Simulation summary

According to r2SCAN+U, ScCrSbO6 [Cc, monoclinic] has a formation energy of -2.39 eV/atom.
At the HSE06, with r2SCAN's spin-orbit correction level, GeSi2O6 [C2/c, monoclinic] shows a theoretical band gap in the photodiode of 6.63 eV.
According to r2SCANh, In2GeS [I-42d, tetragonal] has a net magnetic moment of 0.00 μB/atom.
At the r2SCAN level, YVFe11 [Imm2, orthorhombic] shows a net magnetic moment of 1.92 μB/atom.
According to strained cells' levels (r2SCAN, without spin-orbit coupling), MgHfN2 [I4_1/amd, tetragonal] has an electrons' deformation potential of 4.0 eV.
According to r2SCAN+rVV10, ZnGaSnSb3 [I-42d, tetragonal] has a volume of 30.2 Å³/atom.
According to r2SCAN+rVV10, from the Fermi surface, LiSb2Te4 [R-3m] has a mean plasma frequency of 3.04 eV.
According to r2SCAN+rVV10, Ga4GeSb2Se [I-42m, tetragonal] has a bulk modulus of 58 GPa.
According to HSE06, orthorhombic BaNb2O6 [C222_1, orthorhombic] has a theoretical least direct gap of 4.50 eV and a theoretical band gap with spin-orbit coupling of 4.44 eV. In the lab, it shows a band gap of 3.84 eV (powder, diffuse reflectance) and a band gap of 3.77 eV (powder, diffuse reflectance).
According to r2SCAN, Ca2AlO4(001) [I4/mmm, tetragonal] has an ionization energy of 4.24 eV.
At the r2SCAN+rVV10 level, V2Se3 [C2/m, monoclinic] shows a density of 5.57 g/cm³, an energy above competing phases of 158 meV/atom and a cohesive energy of 4.45 eV/atom.
According to HSE06, Zn4(P2S6)3 [C2/m, monoclinic] has a theoretical band gap of 2.77 eV.
According to r2SCAN, the (11-23) surface of Mo3S3Br [R-3] has a surface energy of 0.44 J/m2.
According to r2SCAN, Nb2OsB2 [P4/mnc, tetragonal] has a formation energy of -0.67 eV/atom.
At the strained cells' stresses (r2SCAN+rVV10) level, defect chalcopyrite HgGa2Te4 shows a longitudinal modulus, as AMSET was given it of 59 GPa.
According to r2SCAN+rVV10, Y2SnSe [I4_1/amd, tetragonal] has a net magnetic moment of 0.00 μB/atom.
At the r2SCAN+rVV10 level, CuSbTe2 [Pnma] shows a net magnetic moment of 0.00 μB/atom.
According to HSE06, Mo2SiO8 [P2/c, monoclinic] has a theoretical band gap of 4.06 eV.
According to HSE06+D3, WZ AlAs has a formation energy of -0.54 eV/atom. Measurements on AlAs (zincblende, F-43m) find a formation enthalpy of -116.3 kJ/mol, or -0.6027 eV/atom (300 K).
According to HSE06, Sr3Ga2O6 [Cmce, orthorhombic] has a theoretical band gap of 3.23 eV.
At the r2SCAN level, Sc4TiN5(31-2) [C2/m, monoclinic] shows a surface energy of 1.37 J/m2.
According to HSEsol, Li2MgGeTe4 [I-4, tetragonal] has an electronic permittivity of 5.91, a lowest optical vibration at Γ of 42 cm⁻¹ and a highest vibration at Γ, with the longitudinal shift of 354 cm⁻¹.
At the r2SCAN level, bcc Fe(111) [Im-3m, cubic] shows a work function of 3.77 eV. In experiments on the (111) surface of Fe (Im-3m), the work function is 4.81 eV (bcc, single crystal, (111) face, photoemission).
At the DD-r2SCANH with spin-orbit coupling level, Sc2Se3 [Pnma, orthorhombic] shows a theoretical band gap of 1.74 eV. As measured, Sc2Se3 (Fddd) has a band gap of 2.13 eV.
At the r2SCAN+U level, Sr3CuMnO6 [C2/c, monoclinic] shows a theoretical least direct gap of 2.15 eV and a theoretical band gap with spin-orbit coupling of 2.04 eV.
According to r2SCAN, CoSnGe [F-43m, cubic] has a formation energy of 0.08 eV/atom.
According to PBEsol+DMFT at 600 K, Ba2LaMn2O7 [I4/mmm, tetragonal] has a resistivity's change with a tenth of the assumed scattering rate of 7 %, a paramagnet's electronic thermal conductivity at 600 K by DMFT of 1.4 W/(m K) and a paramagnet's power factor at 600 K by DMFT of 0.0 μW/(cm K²).
According to PBEsol, Nb2Fe3Ga [P63/mmc] has a largest spin polarisation along any direction of a current that phonons alone scatter of 0.00 %, a size of the mean spin polarisation of a current that phonons alone scatter of 0.00 % and a phonon-limited resistivity at 300 K along the best direction of 120.05 μΩ cm.
At the r2SCAN level, L21 Fe2TiGa shows a width of the hyperbolic range of photon energy of 0.00 eV, a chroma C* of 6, a lightness L* of 77.8, a redness a* of 2, a yellowness b* of 6 and a least plasma energy over polarisations of 4.17 eV.
According to r2SCAN, MgHg2Cd2Te5 [Cm, monoclinic] has a theoretical band gap of 0.74 eV.
At the r2SCAN+rVV10, harmonic level, Sc5SiTe4 [R-3m, rhombohedral] (element: Te) shows a root-mean-square displacement of Te along one axis at 298 K by r2SCAN with dispersion forces of 0.0837 Å.
According to r2SCAN, Lu5Co2B6 [R-3m] has a shear modulus of 83 GPa and a Young's modulus of 201 GPa.